Calculated properties

We ran MS-PBEl on RhTiAs (P-62m) and found that its volume is 15.0 Å³ per atom. Measurements on RhTiAs (Pnma) find a volume of 14.88 Å³/atom (diffraction).